Simulation summary

PET-OMat-S+D3(BJ) (machine-learned potential) run on trigonal ordered Ga₀.₅In₀.₅N (P3m1) finished: cell volume per atom = 13.6 Å^3/atom
GGA-PBE run on trigonal Ge₇C (P3m1) finished: cell volume per atom = 21.1 Å^3/atom
PBE+D3(BJ) run on trigonal VReS₄ (P-3m1), +1.5% (0001) biaxial strain finished: cell volume per atom = 16.8 Å^3/atom
GGA-PBEsol run on orthorhombic HfTa (Cmmm) finished: cell volume per atom = 19.2 Å^3/atom
GGA-PBEsol run on rhombohedral NaBiS₂ (R-3m) finished: cell volume per atom = 23.4 Å^3/atom
MACE-MPA-0 (machine-learned potential) run on orthorhombic Ta₂ZrSi₆ (C222) finished: cell volume per atom = 15.0 Å^3/atom
GGA-PBEsol run on PtAl3 (R-3m) finished: cell volume per atom = 15.6 Å^3/atom
r2SCAN+rVV10 run on rhombohedral ordered Ge₀.₁₂₅Si₀.₈₇₅C (R3m), -0.8% (0001) biaxial strain finished: cell volume per atom = 10.3 Å^3/atom
PET-OMat-S (machine-learned potential) run on RuRhCo2 (C2/m), -1% biaxial strain in the (100) plane finished: cell volume per atom = 12.3 Å^3/atom
PET-MAD-S 1.6 (machine-learned potential) run on tetragonal TaVS₅ (I4mm) finished: cell volume per atom = 31.6 Å^3/atom
GGA-PBE run on TlSe-type In₀.₅Ga₀.₅Se, -4.5% (100) biaxial strain finished: cell volume per atom = 25.3 Å^3/atom
r²SCAN run on AlSb (R-3m), at 2 GPa finished: cell volume per atom = 21.9 Å^3/atom; vs expt.: AlSb (F-43m) at ambient pressure: volume 28.86 Å³/atom (diffraction)
Stillinger-Weber (force field) run on trigonal ordered Hg₀.₅Cd₀.₅Se (P3m1) finished: cell volume per atom = 27.9 Å^3/atom
GGA-PBE run on Ge3Si3N8 (Cc), +1% biaxial strain in the (100) plane finished: cell volume per atom = 11.9 Å^3/atom
GGA-PBEsol run on monoclinic ordered Cd₀.₅Hg₀.₅S₀.₂₅Te₀.₇₅ (Pm) finished: cell volume per atom = 32.0 Å^3/atom
GGA-PBEsol run on orthorhombic AuGaSTe (Fmmm) finished: cell volume per atom = 21.3 Å^3/atom
RPBE run on InSb-I, +0.8% [111] uniaxial strain finished: cell volume per atom = 38.0 Å^3/atom; vs expt.: unstrained InSb (F-43m): volume 33.85 Å³/atom (diffraction)
r²SCAN run on tetragonal AgCuIn (I4mm), +1% [001] uniaxial strain finished: cell volume per atom = 16.9 Å^3/atom
MACE-MPA-0 (machine-learned potential) run on tetragonal LuSiGeNbO₈ (I-4m2) finished: cell volume per atom = 11.6 Å^3/atom
GGA-PBE run on SiGe (Cm), +3% biaxial strain in the (001) plane finished: cell volume per atom = 23.2 Å^3/atom
GGA-PBEsol run on orthorhombic PtAuGe₂ (Pnnm) finished: cell volume per atom = 17.9 Å^3/atom
PBE+D3(BJ) run on Hf2S3Se (P3m1) finished: cell volume per atom = 22.0 Å^3/atom
r²SCAN run on trigonal LiNbO₃, -3% [1-100] uniaxial strain finished: cell volume per atom = 10.4 Å^3/atom; vs expt.: unstrained LiNbO3 (R3c): volume 10.62 Å³/atom (diffraction)
LDA run on hexagonal Li₈SiO₆ (P6₃cm) finished: cell volume per atom = 8.5 Å^3/atom; vs expt.: volume 9.03 Å³/atom (diffraction)